At the PBEsol level, Pb3HgSnS5 (I4mm) shows a mass density of 7.502 g/cm3, a mean nearest-neighbour (NN) spacing of 2.755 Å, a cell parameter a of 4.122 Å, a unit-cell parameter c of 28.70 Å and a mean distance between the mercury site and the 6 closest atoms of 2.831 Å.

At the PBE+D3(BJ) level, SnSSe (P-6m2) shows a mass density of 5.561 g/cm3, a mean nearest-neighbour (NN) spacing of 2.725 Å, a cell parameter a of 3.721 Å, a unit-cell parameter c of 11.45 Å and a mean distance between the tin site and the 6 closest atoms of 2.725 Å.

According to PBEsol, GeSc2Te4 (R-3m) has a mass density of 5.532 g/cm3, a mean nearest-neighbour (NN) spacing of 2.797 Å, a cell parameter a of 3.861 Å, a unit-cell parameter c of 46.94 Å and a mean distance between the scandium site and the 6 closest atoms of 3.232 Å.

At the r²SCAN+D3(BJ) level, monoclinic W2SeTe3 (P21/m, No. 11) shows a mass density of 9.204 g/cm3, a mean nearest-neighbour (NN) spacing of 2.678 Å, a cell parameter a of 6.250 Å, a lattice parameter b of 3.436 Å, a unit-cell parameter c of 14.04 Å and a conventional unit-cell parameter β of 96.86 °.

At the PBE level, body-centered tetragonal In shows a mass density of 6.931 g/cm3, a mean nearest-neighbour (NN) spacing of 3.356 Å, a cell parameter a of 3.462 Å, a unit-cell parameter c of 4.591 Å and a smallest separation between any indium atom and another atom of 3.356 Å. When In (I4/mmm) is measured, the density is 7.31 g/cm³ (distorted ccp) and a = 3.25, c = 4.95 Å (tetragonal).

At the LDA level, orthorhombic WTaNbMo3 (Cmm2, No. 35) shows a mass density of 13.06 g/cm3, a mean nearest-neighbour (NN) spacing of 2.714 Å, a cell parameter a of 3.160 Å, a lattice parameter b of 4.499 Å, a unit-cell parameter c of 13.34 Å and a mean distance between the tungsten site and the 14 closest atoms of 2.897 Å.

According to PBE, cubic Co3CdN (Pm-3m, No. 221) has a mass density of 8.857 g/cm3, a mean nearest-neighbour (NN) spacing of 2.082 Å, a cell parameter a of 3.845 Å and a mean distance between the cobalt site and the 2 closest atoms of 1.923 Å. Measurements on Co3CdN (Pm-3m) find a = 3.842 Å (diffraction).

At the rVV10 level, tetragonal CuZnO2 (P4mm, No. 99) shows a mass density of 5.360 g/cm3, a mean nearest-neighbour (NN) spacing of 1.985 Å, a cell parameter a of 3.900 Å, a unit-cell parameter c of 3.277 Å and a mean distance between the copper site and the 4 closest atoms of 1.970 Å.

At the PBEsol level, rock-salt AgI shows a mass density of 7.269 g/cm3, a mean nearest-neighbour (NN) spacing of 2.993 Å, a cell parameter a of 5.986 Å and a mean distance between the iodine site and the 6 closest atoms of 2.993 Å. Experiment gives AgI (iodyrite (hexagonal), P63mc) a density of 5.6 g/cm³.

At the PBE level, orthorhombic CaBiI (Fmmm, No. 69) shows a mass density of 6.005 g/cm3, a mean nearest-neighbour (NN) spacing of 3.153 Å, a cell parameter a of 7.183 Å, a lattice parameter b of 9.675 Å, a unit-cell parameter c of 11.97 Å and a d_avg (Bi site to first-shell neighbours) of 3.101 Å.

At the rev-vdW-DF2 level, trigonal AlPN2 (P3m1, No. 156) shows a mass density of 2.849 g/cm3, a mean nearest-neighbour (NN) spacing of 1.826 Å, a cell parameter a of 3.060 Å, a unit-cell parameter c of 18.54 Å and a d_avg (P site to first-shell neighbours) of 1.935 Å.

According to r2SCAN, trigonal In4PAs2Sb (P3m1, No. 156) (P3m1 atomic arrangement with 30% mixed pairs) has a mass density of 5.377 g/cm3, a mean nearest-neighbour (NN) spacing of 2.641 Å, a cell parameter a of 4.352 Å and a unit-cell parameter c of 28.69 Å.

At the PBE+D3(BJ) level, monoclinic W2V2S7Se (Pm, No. 6) shows a mass density of 6.193 g/cm3, a mean nearest-neighbour (NN) spacing of 2.368 Å, a cell parameter a of 5.488 Å, a lattice parameter b of 3.165 Å, a unit-cell parameter c of 11.93 Å and a conventional unit-cell parameter β of 90.28 °.

According to PBE, K4BeP2 (R-3m) has a mass density of 1.648 g/cm3, a mean nearest-neighbour (NN) spacing of 2.750 Å, a cell parameter a of 5.603 Å, a unit-cell parameter c of 25.28 Å and a mean distance between the beryllium site and the 2 closest atoms of 1.996 Å. When it is measured, a = 5.588, c = 25.132 Å.

At the PBE level, hexagonal LaCl3 shows a mass density of 3.732 g/cm3, a mean nearest-neighbour (NN) spacing of 2.957 Å, a cell parameter a of 7.592 Å, a unit-cell parameter c of 4.372 Å and a mean distance between the chlorine site and the 11 closest atoms of 3.314 Å. Measurements on it find a density of 3.86 g/cm³ (single crystal) and a = 7.48, c = 4.38 Å (Y(OH)3 type).

According to PBEsol, tetragonal BaCa2Sn3O9 (P4/mmm, No. 123) has a mass density of 5.950 g/cm3, a mean nearest-neighbour (NN) spacing of 2.186 Å, a cell parameter a of 4.058 Å, a unit-cell parameter c of 12.16 Å and a mean distance between the calcium site and the 12 closest atoms of 2.845 Å.

At the PBEsol level, cubic CuRh2O4 (-1.5% uniaxial deformation along [110]) shows a mass density of 7.287 g/cm3, a mean nearest-neighbour (NN) spacing of 2.003 Å, a minimum first-shell coordination distance d_min of Rh of 2.029 Å and a maximum first-shell Rh–neighbour separation r_max of 2.032 Å.

According to r2SCAN, rhombohedral Ga4Cl7 (R-3m, No. 166) has a mass density of 2.944 g/cm3, a mean nearest-neighbour (NN) spacing of 2.412 Å, a cell parameter a of 6.930 Å, a unit-cell parameter c of 42.89 Å and a d_avg (Cl site to first-shell neighbours) of 2.263 Å.

According to PBEsol, cubic SrTaSbO6 (F-43m, No. 216) has a mass density of 6.614 g/cm3, a mean nearest-neighbour (NN) spacing of 2.057 Å, a cell parameter a of 7.875 Å and a mean distance between the strontium site and the 12 closest atoms of 2.784 Å.

According to PBE+D3(BJ), HfSnS4 (P-3m1) has a mass density of 5.321 g/cm3, a mean nearest-neighbour (NN) spacing of 2.561 Å, a cell parameter a of 3.636 Å, a unit-cell parameter c of 11.59 Å and a mean distance between the sulfur site and the 3 closest atoms of 2.561 Å.

At the PBEsol level, trigonal InAlN2 (P3m1, No. 156) shows a mass density of 5.467 g/cm3, a mean nearest-neighbour (NN) spacing of 1.953 Å, a cell parameter a of 3.307 Å, a unit-cell parameter c of 5.447 Å and a d_avg (Al site to first-shell neighbours) of 1.866 Å.

According to rVV10, trigonal AlPAs2 (P-3m1, No. 164) has a mass density of 3.727 g/cm3, a mean nearest-neighbour (NN) spacing of 2.454 Å, a cell parameter a of 3.989 Å, a unit-cell parameter c of 13.44 Å and a mean distance between the phosphorus site and the 4 closest atoms of 2.505 Å.

According to PBE, cubic Ag (Fm-3m, No. 225) (-2% uniaxial deformation along [001]) has a mass density of 10.10 g/cm3, a mean nearest-neighbour (NN) spacing of 2.914 Å, a minimum first-shell coordination distance d_min of Ag of 2.914 Å, a maximum first-shell Ag–neighbour separation r_max of 2.956 Å and a strain averaged over the two transverse directions of 0.862 %. Measurements on unstrained Ag (Fm-3m) find a density of 10.5 g/cm³ (bulk).

At the PBE level, tetragonal CaTiO3 (P4mm, No. 99) shows a mass density of 3.542 g/cm3, a mean nearest-neighbour (NN) spacing of 1.962 Å, a cell parameter a of 3.770 Å, a unit-cell parameter c of 4.483 Å and a mean distance between the calcium site and the 12 closest atoms of 2.811 Å. Experimentally, CaTiO3 (Pnma) has a density of 4.05 g/cm³.